Calculated properties

r²SCAN run on FeB4N4 in R-3m, no. 166 (remark: the magnetic order is undecided) finished: largest local moment = 2.88 μB, saturation magnetisation μ_0M_s = 0.57 T, modulus of the electron spin polarization P(E_F) = 68 %, lowest energy among non-FM spin configurations, referenced to FM = 0.0 meV per magnetic atom
r²SCAN+rVV10 run on Au2SbO3 in C2/m, no. 12 (remark: the magnetic order is undecided) finished: largest local moment = 0.32 μB, saturation magnetisation μ_0M_s = 0.02 T, modulus of the electron spin polarization P(E_F) = 52 %, lowest energy among non-FM spin configurations, referenced to FM = 1 meV per magnetic atom
r²SCAN run on LaVMn2 in P2/c, no. 13 finished: largest local moment = 3.80 μB, saturation magnetisation μ_0M_s = 0.04 T, modulus of the electron spin polarization P(E_F) = 23 %
r²SCAN run on RbBa5Nb2Te10 in I422, no. 97 (remark: the magnetic order is undecided) finished: largest local moment = 0.35 μB, saturation magnetisation μ_0M_s = 0.02 T, modulus of the electron spin polarization P(E_F) = 100 %, lowest energy among non-FM spin configurations, referenced to FM = 4 meV per magnetic atom
r²SCAN+U run on bixbyite-type ferric oxide finished: largest local moment = 3.97 μB, saturation magnetisation μ_0M_s = 0.00 T, lowest energy among non-FM spin configurations, referenced to FM = -126 meV per magnetic atom [experiment: ordered moment = 4.02 μB (for Fe, 10 K, neutron powder diffraction); Fe2O3 (cubic spinel, Fd-3m): saturation magnetisation = 0.503 T (approximate, acicular particles)]
r²SCAN run on Ba3N10 in C2/m, no. 12 finished: largest local moment = 0.11 μB, saturation magnetisation μ_0M_s = 0.00 T, modulus of the electron spin polarization P(E_F) = 0.00 %, lowest energy among non-FM spin configurations, referenced to FM = -6.8 meV per magnetic atom
HSE run on Cu3VO6 in P-1, no. 2 (remark: the magnetic order is undecided) finished: largest local moment = 0.73 μB, saturation magnetisation μ_0M_s = 0.00 T
r²SCAN run on SrNb2 in Cmcm, no. 63 finished: largest local moment = 0.31 μB, saturation magnetisation μ_0M_s = 0.00 T, modulus of the electron spin polarization P(E_F) = 6 %